formula & symmetry & case & experiment & method & remark & result \\
\hline
Zr$_{2}$TiPtSi$_{4}$ & Pm & neutral point defect $\mathrm{V_{Ti}}$, 32-atom supercell & - & PBE & - & avg. 1NN radial relaxation around the defect (+ outward, − inward) -0.013 Å; largest atomic shift in the host crystal 0.183 Å \\
SnBiSbTe$_{4}$ & R3m & 2D form, N = 2 layers & - & LDA & - & computed electronic band gap 0.42 eV \\
Th$_{3}$Si$_{2}$ & P4/mbm & - & - & PBEsol & - & computed electronic band gap 0.00 eV \\
NbWO4 & Cmmm & (010) surface, 3.6 Å film & - & PBE & - & density of states within about 0.2 eV of the Fermi energy 0.551 states/eV per atom \\
monoclinic tantalum trisulfide & - & point defect $\mathrm{P_{S}}$ (site 6 of 9), 1-in-36 replacement & - & optB88-vdW & - & density of states within about 0.4 eV of the Fermi energy 0.124 states/eV per atom \\
In4AlGa3P4As4 & P1 & - & - & PBEsol & - & cell volume per atom 24.0 Å³/atom \\
ZrTiSi$_{2}$ & P2$_{1}$/m & (010) slab, thickness t = 7.4 Å & - & PBEsol & - & work function φ 3.77 eV \\
B$_{2}$NAs & C2/m & (010) slab, thickness t = 5.3 Å & - & PBE & - & surface energy 0.68 J m-2 \\
GeSiCSn & R3m & (11$\bar{2}$0) slab, thickness t = 9.4 Å & - & r2SCAN & - & work function φ 4.68 eV \\
Mg2SnBr6 & - & neutral Mg vacancy in a sheet, 27-atom cell & - & PBE0@PBE & - & electron affinity 5.16 eV \\
ferroelectric lithium tantalate & - & point defect $\mathrm{Pd_{Li}}$, 1-in-8 replacement & - & rev-vdW-DF2 & doubtful: it includes the strain energy of another functional's geometry & substitution energy E$_{sub}$ 5.52 eV \\
Lu$_{5}$Sc$_{3}$Te & P$\bar{6}$2m & - & - & PBE & - & cell volume per atom 27.2 Å³/atom \\
Sb2S2BrI & Pmn21 & sheet, 2 layers & - & PBE0@PBE & doubtful: the step to a band edge, which was taken from another method's bands, may not hold here & computed minimum direct band gap 3.061 eV \\
CaMg$_{4}$O$_{5}$ & R$\bar{3}$m & - & - & LAK & doubtful: it includes the strain energy of another functional's geometry & formation energy from the elements -2.99 eV/atom \\
Ag$_{12}$In$_{2}$GaSn & I4/mmm & - & - & MACE-MPA-0 (machine-learned potential) & - & bulk modulus B 69 GPa \\
ScNbC$_{2}$ & R$\bar{3}$m & (10$\bar{1}$0) slab, thickness t = 5.5 Å & - & AM05 & - & work function φ 3.57 eV \\
molybdenum sulfide selenide & C2/m & - & - & r2SCAN & doubtful: it includes the strain energy of another functional's geometry & formation energy from the elements -0.85 eV/atom \\
kesterite CZTS & - & - & - & PBE+D3(BJ) & - & computed max. energy gap near E$_{F}$ 0.511 eV; computed E$_{gap}$ (HOMO-LUMO) 0.092 eV \\
In$_{3}$GaN$_{4}$ & Cm & - & - & PBEsol & - & minimum interatomic distance 1.967 Å \\
YCu & Pm$\bar{3}$m & - & - & MS2 & - & cell volume per atom 20.5 Å³/atom \\
Cr2Te3 & R-3 & - & Cr2Te3 (P-31c): net moment 0.8 μB/atom (from magnetisation measurements) & PBEsol & - & magnetization M 1.21 μB/atom \\
titanium aluminide & P$\bar{6}$m2 & point defect $\mathrm{Sc_{Ti}}$, 1-in-18 replacement & - & MACE-MPA-0 (machine-learned potential) & - & substitution energy E$_{sub}$ 0.32 eV \\
Co$_{3}$Al$_{2}$GeO$_{8}$ & Imm2 & neutral point defect $\mathrm{V_{Co}}$ (4-fold site), 28-atom supercell & - & PBEsol & - & avg. 1NN radial relaxation around the defect (+ outward, − inward) 0.110 Å; largest atomic shift in the host crystal 0.220 Å \\
B2 CoAl & Pm-3m & - & - & revPBE & - & density of states within about 0.2 eV of the Fermi energy 0.395 states/eV per atom \\